Calculated properties

| crystal | symmetry | system | functional | remark | formation energy [eV/atom] | experimental value |
|---|---|---|---|---|---|---|
| ScSb | P63/mmc, no. 194 | - | PET-OMat-S (machine-learned potential) | - | -0.73 | ScSb (Fm-3m): formation enthalpy = -224 kJ/mol, or -1.161 eV/atom (298 K, direct synthesis calorimetry) |
| CuSnO2 | - | sheet | PBE | - | -0.80 | - |
| ordered Hf0.75Zr0.25O2 | P-42m, no. 111 | - | PBE | doubtful: it includes the strain energy of another functional's geometry | -3.49 | - |
| Li2Pb2Mg2O5 | P-3m1 | - | MACE-MPA-0 (machine-learned potential) | - | -1.81 | - |
| Zr3SrO6 | P4/mmm, no. 123 | - | r2SCAN+rVV10 | - | -3.00 | - |
| Fe2PdZn | P4/mmm | - | SevenNet-0 (machine-learned potential) | not the ground state | 0.03 | - |
| ZnSnO2 | P4mm, no. 99 | - | PBEsol | doubtful: it includes the strain energy of another functional's geometry | -1.19 | - |
| Li2Si2O5 | Ccc2, no. 37 | - | SevenNet-0+D3(BJ) (machine-learned potential) | - | -2.71 | formation enthalpy = -2560 kJ/mol (powder, 298.15 K, hydrofluoric acid solution calorimetry) |
| HfSiO4 | C2 | - | SevenNet-l3i5 (machine-learned potential) | - | -3.01 | HfSiO4 (I41/amd): formation enthalpy = -2050 kJ/mol (powder, 298 K, drop solution calorimetry) |
| Sn3HfS8 | P-4m2, no. 115 | - | LDA | doubtful: it includes the strain energy of another functional's geometry | -0.66 | - |
| Nb2Pd3Se8 | Pbam, no. 55 | - | PET-OMat-S (machine-learned potential) | - | -0.63 | - |
| In4VLa3 | Cmcm, no. 63 | - | PBE | - | -0.27 | - |
| Co6WNb | P-6m2, no. 187 | spins ferromagnetic | PBEsol | doubtful: it includes the strain energy of another functional's geometry | -0.18 | - |
| Hf2Si2PI | P4mm | - | PET-OMat-S (machine-learned potential) | - | -0.59 | - |
| AuAlI4 | R-3m | - | SevenNet-0 (machine-learned potential) | doubtful: it includes the strain energy of another functional's geometry | -0.36 | - |
| GaZn2Zr | P4/mmm, no. 123 | - | MACE-MPA-0 (machine-learned potential) | - | -0.43 | - |